Simulation summary

With PBE0, we obtain for ordered LaCl1.5Br1.5 [Pm] (+3.6% shear, axes [010] and [001]) a theoretical smallest direct gap of 5.677 eV.
With DFT-PBEsol, we obtain for InAlO3 [P6_3/mmc] (P = 3 GPa) a theoretical smallest direct gap of 2.711 eV.
With PBE0@PBE, we obtain for a two-dimensional (2D) nanosheet of BiSbS3 (strained +2.4% along both in-plane axes) a theoretical smallest direct gap of 2.714 eV.
Calculations on O1-NiO2 [P-3m1] (+0.75% biaxial strain in the (0001) plane) with DFT (LDA) yield a theoretical smallest direct gap of 0.763 eV.
With DFT-r2SCAN, we obtain for 24R-SiC a theoretical smallest direct gap of 3.248 eV. Experimentally, SiC (cubic, F-43m) has a smallest direct gap of 6.0 eV (300 K).
Calculations on a two-dimensional (2D) nanosheet of BiSb3Se4Te2 with HSE06@PBE yield a theoretical smallest direct gap of 1.550 eV.
Calculations on tetragonal GeO2 (-0.5% biaxial strain parallel to (001)) with DFT-PBEsol yield a theoretical smallest direct gap of 1.609 eV. In the lab, unstrained GeO2 (rutile, P42/mnm) shows a band gap of 4.68 eV.
Calculations on RbK5I6 [C2/m] with PBE0 yield a theoretical smallest direct gap of 5.671 eV.
With RPBE, we obtain for LaRhO3 [R-3c] (in the LaCoO3 lattice) a theoretical smallest direct gap of 0.752 eV. In the lab, unstrained LaRhO3 (Pnma) shows a band gap of 1.35 eV.
With rev-vdW-DF2, we obtain for GeBiSb3Te7 [P3m1] a theoretical smallest direct gap of 0.184 eV.
With DFT-PBEsol, we obtain for Ga5AlN6 [P3m1] (+2.4% biaxial strain parallel to (0001)) a theoretical smallest direct gap of 1.891 eV.
With DFT-HSE06, we obtain for Cu2O [Pn-3m] (+4.5% biaxial strain parallel to (001)) a theoretical smallest direct gap of 1.704 eV. In the lab, unstrained Cu2O (cuprite, Pn-3m) shows a band gap of 2.17 eV.
Calculations on CuAu-ordered GaAlN2 [P-4m2] (+3% biaxial strain in the (110) plane) with GW (G0W0 from PBE) yield a theoretical smallest direct gap of 3.642 eV.
Calculations on wurtz-stannite Ag2CdGeS4 with PBE0 yield a theoretical smallest direct gap of 2.507 eV. Measurements on Ag2CdGeS4 (orthorhombic, Pna2_1, Pna21) find a band gap of 2.32 eV.
Calculations on AsI3 [R-3] (uniaxial strain ∥ [1-100]: -1%) with PBE0@PBE yield a theoretical smallest direct gap of 3.588 eV.
With DFT-PBE, we obtain for ScGaN2 [P3m1] a theoretical smallest direct gap of 2.172 eV.
Calculations on ordered W0.5Mo0.5SSe [P-3m1] with DFT-HSE06 yield a theoretical smallest direct gap of 1.887 eV. Experiment gives W0.5Mo0.5SSe (alloy, P63/mmc) an optical gap of 1.74 eV (nanostructure, UV-Vis absorbance).
Calculations on SbSI [P2_1/m] (uniaxial strain ∥ [100]: -0.5%) with rev-vdW-DF2 yield a theoretical smallest direct gap of 1.435 eV. In the lab, unstrained SbSI (phase not stated) shows a smallest direct gap of 2.03 eV (thermoabsorption).
Calculations on SnGe3Si12 [R3m] (+1.5% biaxial strain in the (0001) plane) with HSEsol yield a theoretical smallest direct gap of 0.830 eV.
With DFT-PBE, we obtain for ordered W0.5Mo0.5O3 [Pmm2] (+0.5% biaxial strain parallel to (010)) a theoretical smallest direct gap of 0.732 eV.
With DFT-PBEsol, we obtain for Cu3TaAs2I2 [Cmm2] a theoretical smallest direct gap of 0.808 eV.
Calculations on BiCl3 [Pm-3m] (+2% biaxial strain in the (001) plane, other dimensions held) with DFT-PBE yield a theoretical smallest direct gap of 1.304 eV.
With DFT (LDA), we obtain for InPS4 [I-4] a theoretical smallest direct gap of 2.308 eV. Experiment gives InPS4 (I-4) a band gap of 3.44 eV.
Calculations on BaPbPI [Pmm2] (P = 2 GPa) with DFT-HSE06 yield a theoretical smallest direct gap of 1.212 eV.
With GLLB-SC, we obtain for a sheet of ZrPtS2Se2 (+0.75% biaxial strain in its plane) a theoretical smallest direct gap of 1.613 eV.
Calculations on paraelectric LiNbO3 [R-3c] with WC yield a theoretical smallest direct gap of 2.592 eV. In experiments on LiNbO3 (R3c), the smallest direct gap is 4.12 eV (optical absorption).
With HSE06@PBE, we obtain for YAlO3 [R-3] a theoretical smallest direct gap of 6.772 eV.
Calculations on LaLuY2O6 [Pm] (-3% uniaxial strain along [010], other dimensions held) with DFT-HSE06 yield a theoretical smallest direct gap of 5.441 eV.
Calculations on scheelite-type HfSiO4 with GLLB-SC yield a theoretical smallest direct gap of 8.134 eV.
With r2SCAN+D3(BJ), we obtain for ScCu2InO4 [C2/m] (-1.5% biaxial strain parallel to (001)) a theoretical smallest direct gap of 1.708 eV.
Calculations on ScNO4 [I4_1/amd] with DFT-PBEsol yield a theoretical smallest direct gap of 3.359 eV.
Calculations on ordered Rb0.5Li0.5PbCl3 [P4/mmm] with LAK yield a theoretical smallest direct gap of 2.400 eV.